Computed values

scheelite-type barium tungstate [I4<sub>1</sub>/a, No. 88] by PET-OMat-S (machine-learned potential) -> mean atomic volume 17.7 Å3/atom
CaF<sub>6</sub>In [Fm-3m, No. 225], biaxial ε<sub>∥</sub> = +3%, (001) plane by MACE-MPA-0 (machine-learned potential) -> mean atomic volume 23.4 Å3/atom
Ir<sub>2</sub>O<sub>8</sub>RuW [Cmm2, No. 35], uniaxial [100] strain of +2% by DFT-r2SCAN -> mean atomic volume 11.1 Å3/atom
AlBeIrTi [F-43m, No. 216] by DFT-HSE06 -> mean atomic volume 13.1 Å3/atom
Nb<sub>3</sub>S<sub>4</sub>Se<sub>4</sub>Ti [P3m1, No. 156], P = 1.5 GPa by HSE06+D3(BJ) -> mean atomic volume 19.1 Å3/atom
TeS [P1], at 0.5 GPa by PET-OMAD-S (machine-learned potential) -> mean atomic volume 25.5 Å3/atom
AlMn<sub>2</sub>Sn [P4/mmm, No. 123] by DFT-r2SCAN (remark: doubtful: it relaxed to a cell whose proportions differ from the given one's by over 8%) -> mean atomic volume 16.2 Å3/atom
Au<sub>3</sub>CuLa<sub>2</sub>Sn<sub>4</sub> [P-4m2, No. 115], biaxial ε<sub>∥</sub> = +0.8%, (110) plane by DFT-r2SCAN -> mean atomic volume 24.0 Å3/atom
As<sub>3</sub>Cd<sub>2</sub>KMg<sub>2</sub> [R-3m, No. 166] by MACE-MPA-0 (machine-learned potential) -> mean atomic volume 26.6 Å3/atom
Be2HgZnTeSe3 [Cm], -1.6% biaxial strain in the (001) plane by DFT-r2SCAN -> mean atomic volume 22.5 Å3/atom
La2O3 [Pnma], +0.5% biaxial strain in the (100) plane by DFT-PBEsol -> mean atomic volume 15.5 Å3/atom [measured: unstrained La2O3 (Ia-3): volume = 18.62 Å³/atom (diffraction)]
Ag<sub>8</sub>Sn [I4/mmm, No. 139] by PET-OMat-S (machine-learned potential) -> mean atomic volume 18.5 Å3/atom
Sr<sub>2</sub>SnO<sub>4</sub> (strontium orthostannate) [P4<sub>2</sub>/ncm, No. 138], uniaxial [001] strain of -1% by rigid-ion Morse (force field) -> mean atomic volume 15.0 Å3/atom
BiPd<sub>6</sub>Te<sub>2</sub> [I4mm, No. 107] by r2SCAN+rVV10+SOC -> mean atomic volume 19.3 Å3/atom
In2Ga2PSb3 [P4mm] by DFT-PBEsol -> mean atomic volume 24.8 Å3/atom
Au<sub>3</sub>Cd [I4/mmm, No. 139], uniaxial [110] strain of +1% by DFT-r2SCAN -> mean atomic volume 18.1 Å3/atom [measured: unstrained Au3Cd (P4/mmm): volume = 17.46 Å³/atom (diffraction)]
Cl (chlorine) [Pbca, No. 61], P = 8 GPa by HSE06+D3 -> mean atomic volume 20.4 Å3/atom [measured: Cl (Cmce) at ambient pressure: volume = 27.89 Å³/atom (55 K, diffraction)]
Cd<sub>3</sub>HgSSe<sub>3</sub> [Pm, No. 6] by DFT-r2SCAN -> mean atomic volume 28.2 Å3/atom
SnMo3Se6Te2 [P3m1], at 4.5 GPa by r2SCAN+rVV10 -> mean atomic volume 21.1 Å3/atom
CrHf<sub>5</sub> [Cmmm, No. 65] by DFT-PBEsol -> mean atomic volume 19.8 Å3/atom
ordered Cd<sub>0.25</sub>Hg<sub>0.75</sub>Te [I-42m, No. 121] by HISS+SOC -> mean atomic volume 34.3 Å3/atom
Cd<sub>6</sub>Ni [R-3m, No. 166] by DFT-PBEsol -> mean atomic volume 18.7 Å3/atom
NaBiW2Se8 [C2/m] by DFT-PBEsol -> mean atomic volume 25.3 Å3/atom
omega-phase titanium by rMS-RPBEl -> mean atomic volume 17.2 Å3/atom [measured: Ti (P63/mmc): volume = 17.66 Å³/atom (diffraction)]